Computed values

compound & symmetry & system & method & remark & result & lab value \\
\hline
SnSi7C8 & P3m1 & - & GFN1-xTB (tight binding) & - & atomic volume 11.5 Å^3/atom & - \\
Sr$_{2}$TiSnO$_{6}$ & P4/mmm & - & LAK & doubtful: it includes the strain energy of another functional's geometry & ΔH$_{f}$ -3.02 eV/atom & - \\
Pd$_{5}$NiGe$_{3}$ & Amm2 & +3.6% strain along the [010] axis, no transverse cell relaxation & DFT-PBEsol & - & mean NN distance 2.481 Å; shortest center-to-vertex distance in the Ge coordination polyhedron 2.394 Å; largest Ge–ligand distance in the first coordination shell 2.831 Å & - \\
LuAl$_{3}$O$_{6}$ & R3 & uniaxial strain ε = -0.8% along [1$\bar{1}$00] & DFT-PBE & - & energy difference ΔE with respect to the unstrained lattice 0.562 meV/atom; uniaxial stress σ (positive in tension) -2.217 GPa & - \\
MgZn$_{2}$S$_{2}$Se & P3m1 & - & DFT-PBE & - & CBM effective mass 0.16 m_e & - \\
cubic CsPbCl$_{3}$ & - & - & DFT-PBEsol & - & atomic volume 35.2 Å^3/atom & volume 35.22 Å³/atom (diffraction) \\
Ga$_{4}$P$_{3}$Sb & Amm2 & uniaxial strain ε = +1% along [100] & DFT-PBE & - & atomic volume 23.1 Å^3/atom & - \\
GaS & - & ultrathin sheet & hybrid DFT (HSE06) & - & EA 3.54 eV & - \\
InGaAlP$_{3}$ & P3m1 & - & DFT-PBEsol & - & elastic stiffness c13 42.16 GPa; elastic stiffness c33 156.6 GPa; elastic stiffness c44 36.82 GPa; VRH Poisson's ratio 0.272; empirically estimated Vickers hardness 6.338 GPa; isotropic aggregate V$_{P}$ 5.908 km s⁻¹ & - \\
WMo3S4Se4 & P3m1 & -2% biaxial strain in the (0001) plane & MACE-MPA-0+D3(BJ) (machine-learned potential) & - & energy difference ΔE with respect to the unstrained lattice 14.13 meV/atom; mean in-plane normal stress in the tension-positive convention -6.205 GPa & - \\
Rb$_{2}$KAlF$_{6}$ & Fm$\bar{3}$m & - & AM05 & - & calculated VBM–CBM gap 6.82 eV & - \\
ZrHfN2 & Pmmn & -0.75% uniaxial strain along [010] & DFT-PBE & - & atomic volume 11.9 Å^3/atom & - \\